{"formula": "rocksalt lithium chloride", "xc": "GW (G0W0@LDA)", "calculated smallest direct gap [eV]": 9.193, "experiment": "band gap = 9.4 eV (rock salt, mostly low-temperature values)"}
{"formula": "hexagonal MoSSe", "sg": "P63mc", "xc": "LDA", "calculated smallest direct gap [eV]": 1.641}
{"formula": "monoclinic GaAl4P4Sb", "sg": "Cm", "case": "-3% biaxial strain in the (001) plane", "xc": "PBEsol", "calculated smallest direct gap [eV]": 0.461}
{"formula": "trigonal LiNa3S4", "sg": "P-3m1", "case": "+1.2% biaxial strain in the (0001) plane", "xc": "HSE06@PBE", "calculated smallest direct gap [eV]": 2.490}
{"formula": "hexagonal tungsten silicide", "xc": "HSE06", "calculated smallest direct gap [eV]": 1.201}
{"formula": "rock-salt RbH", "sg": "Fm-3m", "case": "-3% biaxial strain in the (001) plane", "xc": "LDA", "calculated smallest direct gap [eV]": 2.431, "experiment": "unstrained RbH (Fm-3m): optical gap = 4.91 eV (at an unstated temperature, by optical transmission)"}
{"formula": "2H-silver gallate", "xc": "GW (G0W0@PBE)", "calculated smallest direct gap [eV]": 3.432, "experiment": "AgGaO2 (Pna21): band gap = 2.2 eV (powder)"}
{"formula": "CsCl-type rubidium chloride", "case": "+3.6% uniaxial strain along [110]", "xc": "PBEsol", "calculated smallest direct gap [eV]": 4.914, "experiment": "unstrained RbCl (NaCl type, Fm-3m): band gap = 8.2 eV"}
{"formula": "monoclinic SnSi3O8", "sg": "P2/m", "xc": "r2SCAN", "calculated smallest direct gap [eV]": 3.915}
{"formula": "magnesium metagermanate ilmenite", "xc": "r2SCAN", "calculated smallest direct gap [eV]": 4.812, "experiment": "MgGeO3 (Pbca): optical gap = 5.68 eV (polycrystal, 295 K, diffuse reflectance)"}
{"formula": "monoclinic indium(II) telluride (InTe)", "sg": "C2/m", "case": "-4.5% biaxial strain in the (001) plane", "xc": "HSE06@PBE", "calculated smallest direct gap [eV]": 0.897, "experiment": "unstrained InTe (tetragonal TlSe-type, I4/mcm): band gap = 0.4 eV (77 K, scanning tunnelling spectroscopy)"}
{"formula": "3C-gallium(III) phosphide", "case": "+1% biaxial strain in the (110) plane", "xc": "GW (G0W0@PBE)", "calculated smallest direct gap [eV]": 2.569, "experiment": "unstrained GaP (F-43m): smallest direct gap = 2.9 eV (300 K)"}
{"formula": "K5NaSe3", "sg": "P-62m", "xc": "HSE06@PBE", "calculated smallest direct gap [eV]": 1.952}
{"formula": "wurtzite aluminium antimonide", "sg": "P63mc", "xc": "B3LYP", "calculated smallest direct gap [eV]": 2.220, "experiment": "AlSb (F-43m): smallest direct gap = 2.2 eV (Gamma-point gap)"}
{"formula": "cubic InSc3N4", "sg": "Pm-3m", "xc": "LDA", "calculated smallest direct gap [eV]": 0.581}
{"formula": "rhombohedral AlInPAs", "sg": "R3m", "xc": "HSE06@PBE", "calculated smallest direct gap [eV]": 1.540}
{"formula": "Cu2O", "sg": "Pn-3m", "case": "-1.5% biaxial strain in the (001) plane", "xc": "PBE0", "calculated smallest direct gap [eV]": 2.839, "experiment": "unstrained Cu2O (Pn-3m): band gap = 2.17 eV (0 K)"}
{"formula": "rhombohedral LaKNBr", "sg": "R3m", "case": "+1.6% biaxial strain in the (11-20) plane, other dimensions held", "xc": "HSE06", "calculated smallest direct gap [eV]": 3.667}
{"formula": "monoclinic ScY2BN4", "sg": "Cm", "xc": "PBE", "calculated smallest direct gap [eV]": 1.706}
{"formula": "Li2PBiO6", "sg": "R3", "xc": "HSE06", "calculated smallest direct gap [eV]": 2.948}
{"formula": "triclinic SnCdSiGeO7", "sg": "P1", "case": "+2.4% uniaxial strain along [010]", "xc": "HSE06@PBE", "calculated smallest direct gap [eV]": 4.292}
{"formula": "rhombohedral SnGe4STe4", "sg": "R3m", "case": "-0.75% biaxial strain in the (11-20) plane", "xc": "rev-vdW-DF2", "calculated smallest direct gap [eV]": 0.567}
{"formula": "trigonal dilithium hexafluorozirconate (Li2ZrF6)", "sg": "P-31m", "xc": "RPBE", "calculated smallest direct gap [eV]": 7.034}
{"formula": "trigonal SnTiS4", "sg": "P-3m1", "xc": "PBE+D3(BJ)", "calculated smallest direct gap [eV]": 0.548}
{"formula": "14H-carborundum", "case": "at 7.5 GPa", "xc": "PBEsol+D3", "calculated smallest direct gap [eV]": 2.867, "experiment": "SiC (cubic, F-43m) at ambient pressure: smallest direct gap = 6.0 eV (300 K)"}
{"formula": "AgYSe2", "sg": "P3m1", "xc": "HSE06@PBE", "calculated smallest direct gap [eV]": 1.988}
{"formula": "InGaO3", "sg": "R3c", "xc": "PBE", "calculated smallest direct gap [eV]": 1.506, "experiment": "InGaO3 (β-Ga2O3 type, C2/m): band gap = 3.3 eV (approximate)"}
{"formula": "orthorhombic TiGeO4", "sg": "Cmmm", "case": "at 5 GPa", "xc": "TASK", "calculated smallest direct gap [eV]": 2.199}
{"formula": "YP", "sg": "F-43m", "xc": "HSE06", "calculated smallest direct gap [eV]": 2.365, "experiment": "YP (Fm-3m): band gap = 1.0 eV"}
{"formula": "rhombohedral InScO3", "sg": "R3c", "xc": "rSCAN", "calculated smallest direct gap [eV]": 3.490}
{"formula": "Al2SeS", "case": "sheet, +6% biaxial strain in its plane", "xc": "revPBE", "calculated smallest direct gap [eV]": 1.837}
{"formula": "monoclinic Ag6GeCrS8", "sg": "Pm", "case": "-1% biaxial strain in the (010) plane", "xc": "HSE06", "calculated smallest direct gap [eV]": 1.090}